AgNiBr6 (space group C2/m), on the lattice of PdAgBr6 by r2SCAN+D3(BJ) -> average DOS within approximately ±0.2 eV of the Fermi level 0.653 states/eV per atom
LuLi2NaP2 (space group P-3m1) by TASK -> effective mass of electrons 0.45 m0
Cr3ZrHf2N6 (space group P-62m) by DFT (LDA) -> ΔHf -1.18 eV per atom
Ru2CeAs2 (space group I4/mmm), on the lattice of CeRu2P2 by PBEsol+SOC -> average DOS within approximately ±0.2 eV of the Fermi level 0.913 states/eV per atom
Sc2SrS4 (space group I422), on the lattice of SrAl2S4 by DFT-PBEsol -> C44 -34.09 GPa
Os4CuV5 (space group P4/mmm) by vdW-DF (remark: doubtful: it includes the strain energy of another functional's geometry) -> ΔHf -0.13 eV per atom
CuBaSb (space group P6_3/mmc), +0.5% biaxial strain in the (10-10) plane by DFT-PBEsol -> c-axis lattice parameter 9.457 Å, density ρ 6.324 g/cm^3, average nearest-neighbour interatomic distance 2.919 Å, minimum first-shell coordination distance d_min of Sb 2.620 Å, longest Sb–X distance (X = first-shell neighbor) 2.629 Å, perpendicular strain ε⊥ along the (10-10) normal -0.356 % [expt.: unstrained CuBaSb (BeZrSi type, P63/mmc): a = 4.614, c = 9.412 Å]
Au5Cr (space group Cmmm), -2.4% uniaxial strain along [010] by PET-OMat-S (machine-learned potential) -> E(ε) − E(0) 1.384 meV atom⁻¹, uniaxial tensile stress (negative in compression) -1.001 GPa
Sc2CoCGe (space group C2/m) by DFT-r2SCAN -> ΔHf -0.50 eV per atom
Ir6CrSc (space group P4/mmm) by DFT (LDA) -> lowest ω_opt(Γ) (< 0 if imaginary) 83.47 cm-1
NbTiSi4 (space group F222) by DFT-PBEsol -> average DOS within approximately ±0.2 eV of the Fermi level 0.259 states/eV per atom
Bi6Y5La (space group C2/m), -2.4% uniaxial strain along [100] by DFT-PBEsol -> atomic volume 30.9 Å^3/atom
Pt3CoW2Ti2Si8 (space group C2/m), at 4 GPa by DFT-PBEsol -> atomic volume 13.8 Å^3/atom
MoWY2Ge2C (space group Cm), -1.5% uniaxial strain along [001] by DFT-PBEsol (remark: doubtful: the average over energy may be far from the value at the Fermi level itself, and can even change the other way) -> average DOS within approximately ±0.2 eV of the Fermi level 0.272 states/eV per atom
K4Pt2Te3Se (space group Cm), -0.8% biaxial strain in the (100) plane by DFT-r2SCAN -> length of lattice vector a 8.807 Å, b-axis lattice constant 10.11 Å, c-axis lattice parameter 7.796 Å, density ρ 5.394 g/cm^3, average nearest-neighbour interatomic distance 2.915 Å, minimum first-shell coordination distance d_min of Pt 2.518 Å
Au2GeS3 (space group Imm2) by MS-PBEl (remark: doubtful: it relaxed to a cell whose proportions differ from the given one's by over 8%) -> theoretical E_gap 0.00 eV
Ba2UAg2S5 (space group C2/m) by DFT-PBEsol -> atomic volume 24.3 Å^3/atom
TcCsF6 (space group R-3m) by DFT-HSE06 (remark: doubtful: a missing or small moment may come from starting with too little spin, or none) -> theoretical E_gap 2.37 eV
FeC4O4 (space group Ibam), on the lattice of RuC4O4 by r2SCAN+rVV10 -> average nearest-neighbour interatomic distance 1.223 Å, Fe-site bond length averaged over the 4 nearest neighbours 1.797 Å
SrCaS2O8 (space group R-3) by DFT-PBEsol (remark: without LO-TO splitting) -> highest-frequency Γ mode without LO–TO splitting 1129 cm-1
CdLiCsSe2 (space group Cm) by DFT-HSE06 -> density ρ 4.647 g/cm^3, average nearest-neighbour interatomic distance 2.837 Å, length of lattice vector a 12.54 Å, b-axis lattice constant 12.54 Å, c-axis lattice parameter 8.094 Å, angle between the a and c axes of the conventional cell 112.8 deg
Zn5CdS4Te2 (space group R3) by vdW-DF-cx -> ΔHf -0.70 eV per atom
TaNb5 (space group P-62m) by r2SCAN-L -> average DOS within approximately ±0.2 eV of the Fermi level 1.393 states/eV per atom
LiAgBa2Te2F2 (space group P-4m2) by SevenNet-l3i5 (machine-learned potential) -> C44 18.46 GPa, polycrystalline Poisson's ratio ν (Hill average) 0.313, polycrystalline longitudinal sound velocity 3.309 km/s, transverse acoustic velocity vT in polycrystalline form 1.728 km/s, θD from elastic constants 195.2 K
Bi2Ti (space group Pnma) by DFT-r2SCAN -> average DOS within approximately ±0.4 eV of the Fermi level 0.569 states/eV per atom
Au2Mo3 (space group I4/mmm) by DFT-r2SCAN -> C33 295.4 GPa, C44 96.24 GPa, polycrystalline Poisson's ratio ν (Hill average) 0.342
GaHf2C (space group R3m) by PET-OMAD-S (machine-learned potential) -> C44 78.66 GPa, polycrystalline Poisson's ratio ν (Hill average) 0.239, polycrystalline longitudinal sound velocity 4.584 km/s, transverse acoustic velocity vT in polycrystalline form 2.686 km/s, θD from elastic constants 352.0 K
SiO2 (silica) (space group P6_222) by DFT-PBEsol -> atomic volume 13.8 Å^3/atom [expt.: volume = 13.23 Å³/atom (diffraction)]
Ni2Pt2Co3Mo (space group P-4m2), at 4 GPa by DFT-PBEsol -> length of lattice vector a 3.653 Å, c-axis lattice parameter 7.185 Å, density ρ 13.51 g/cm^3, average nearest-neighbour interatomic distance 2.546 Å, Mo-site bond length averaged over the 12 nearest neighbours 2.588 Å
Ga3BP4 (space group I-42m), I-42m order by GLLB-SC -> hole effective mass (harmonic mean over directions) 0.278 m0
GaCo3Hf2 (space group R-3m) by optB86b-vdW -> average DOS within approximately ±0.2 eV of the Fermi level 0.806 states/eV per atom
Ni6HfGe6 (space group P6/mmm), +1.5% biaxial strain in the (0001) plane, other dimensions held by DFT-PBEsol -> average DOS within approximately ±0.4 eV of the Fermi level 0.590 states/eV per atom, E(ε) − E(0) 6.372 meV atom⁻¹, avg. in-plane stress (+ = tension) 5.169 GPa